Computed values

ZnBeS2 in Pmc21, no. 26 by r²SCAN -> calculated energy gap 3.7 eV
LiCd7PdRh15O32 in R3m by r²SCAN -> calculated energy gap 0.4 eV
SrAgAs in P63/mmc, no. 194 by PBE -> calculated energy gap 0.0 eV
BiSeI in P3m1 by HSE06 -> calculated energy gap 1.7 eV; vs experimental value: BiSeI (Pnma): optical gap 1.28 eV (optical absorption)
Ba3YTe2Se3 in P63/mcm, no. 193 by r2SCAN+rVV10 -> calculated energy gap 0.0 eV
EuYAl4 in F-43m, no. 216 by r²SCAN -> calculated energy gap 0.0 eV
Au2ZrBr6 in C2/m by HSE06 -> calculated energy gap 2.0 eV
PaBO4 in I41/amd, no. 141 by DD-r2SCANH with spin-orbit coupling -> calculated energy gap 4.8 eV
Cs2PtI6 in Fm-3m, no. 225 by HSE06 -> calculated energy gap 1.1 eV; vs experimental value: optical gap 1.3 eV (powder, UV-vis-NIR with integrating sphere)
PaAs2 in P4/nmm, no. 129 by PBE -> calculated energy gap 0.0 eV
Ba2CuO2I in R-3m, no. 166 by r2SCAN+rVV10 -> calculated energy gap 2.4 eV
SrAlH4I in P4/n by HSE06 -> calculated energy gap 4.9 eV